Calculated properties

Formula  Space group  experiment  Theory  G [GPa]  E [GPa]
hexagonal Ga6YSb3Se6  P63mc  -  r2SCAN+rVV10  25  62
full-Heusler TiRu2Ge  -  -  r2SCAN meta-GGA  133  339
cubic Ba2Ge  Fm-3m  -  r2SCAN meta-GGA  12  30
Li2HgCl4  Cmmm  -  r2SCAN+rVV10  13  34
Al2BiSb  P-4m2  -  r2SCAN meta-GGA  29  73
α-InCuSe2  -  shear modulus 21.81 GPa (polycrystal, 295 K, from pulse-echo speeds of sound), Young's modulus 68.8 GPa (chalcopyrite, ultrasound)  r2SCAN meta-GGA  23  62
cubic Zn3CuY4  Im-3m  -  r2SCAN meta-GGA  36  91
tetragonal PbCu2Ni4V  I-4m2  -  r2SCAN meta-GGA  33  89